Computed values

With DFT (PBEsol), we obtain for PbTiS3 (P4mm) a shear modulus (Hill average) of 13.53 GPa, a Young's modulus (Hill average) of 35.73 GPa, an elastic constant C11 of 82.44 GPa, an elastic constant C12 of 47.10 GPa, an elastic constant C13 of 29.16 GPa and an elastic constant C33 of 23.22 GPa.
With MACE-MPA-0 (machine-learned potential), we obtain for AgCuAl2 (Pmm2) a shear modulus (Hill average) of 34.87 GPa, a Young's modulus (Hill average) of 93.53 GPa, a Poisson's ratio (Hill average) of 0.341, a longitudinal speed of sound in a polycrystal of 4.832 km/s, a transverse speed of sound in a polycrystal of 2.372 km/s and an elastic Debye temperature of 320.9 K.
With DFT (PBEsol), we obtain for La3YAs4 (Pm-3m) a shear modulus (Hill average) of 43.76 GPa, a Young's modulus (Hill average) of 109.4 GPa, a highest zone-centre vibration of the computed cell of 169.8 cm⁻¹, an energy of mixing from YAs and LaAs in the Fm-3m structure of 30.21 meV/atom, a Poisson's ratio (Hill average) of 0.250 and a longitudinal speed of sound in a polycrystal of 4.639 km/s.
Calculations on RuCoGa2 (P4/mmm) with PET-OMAD-S (machine-learned potential) yield a shear modulus (Hill average) of 87.45 GPa, a Young's modulus (Hill average) of 227.6 GPa, an elastic constant C11 of 271.6 GPa, an elastic constant C12 of 153.6 GPa, an elastic constant C13 of 142.8 GPa and an elastic constant C33 of 299.1 GPa.
With PET-OMAD-S (machine-learned potential), we obtain for GaSb a shear modulus (Hill average) of 26.04 GPa, a Young's modulus (Hill average) of 66.15 GPa, an elastic constant C11 of 70.71 GPa, an elastic constant C12 of 36.60 GPa, an elastic constant C44 of 34.58 GPa and a Poisson's ratio (Hill average) of 0.270. In experiments on it, the shear modulus is 34.2 GPa (isotropic average of measured elastic constants), the Young's modulus is 76 GPa (cubic, 298 K), the C11 is 88.39 GPa (298 K, ultrasonic wave velocities), the C12 is 40.4 GPa (ZnS type, single crystal, adiabatic), the C44 is 43.16 GPa (298 K, ultrasonic wave velocities) and the Poisson's ratio is 0.248 (isotropic average of measured elastic constants).
Calculations on ZrSc3N4 (Pm-3m) with DFT (PBE) yield a shear modulus (Hill average) of 166.5 GPa, a Young's modulus (Hill average) of 397.3 GPa, a highest zone-centre vibration of the computed cell of 519.0 cm⁻¹, an energy of mixing from ZrN and ScN in the Fm-3m structure of -47.82 meV/atom, a Poisson's ratio (Hill average) of 0.193 and a longitudinal speed of sound in a polycrystal of 9.311 km/s.
With DFT (PBEsol), we obtain for rock-salt PbSe (Fm-3m) a shear modulus (Hill average) of 30.31 GPa, a Young's modulus (Hill average) of 76.57 GPa, an elastic constant C11 of 138.8 GPa, an elastic constant C12 of 11.43 GPa and an elastic constant C44 of 17.50 GPa. In the lab, PbSe (Fm-3m) shows a shear modulus of 25.9 GPa (clausthalite), a Young's modulus of 65.2 GPa (300 K, from measured sound speeds, ultrasonic pulse-echo), a C11 of 123.7 GPa (300 K), a C12 of 19.7 GPa (rock salt, 77.4 K) and a C44 of 16 GPa (cubic).
With PET-OMAD-S (machine-learned potential), we obtain for RbAuTe (P63/mmc) a shear modulus (Hill average) of 15.85 GPa, a Young's modulus (Hill average) of 40.53 GPa, an elastic constant C11 of 84.29 GPa, an elastic constant C12 of 42.44 GPa, an elastic constant C13 of 11.83 GPa and an elastic constant C33 of 28.41 GPa.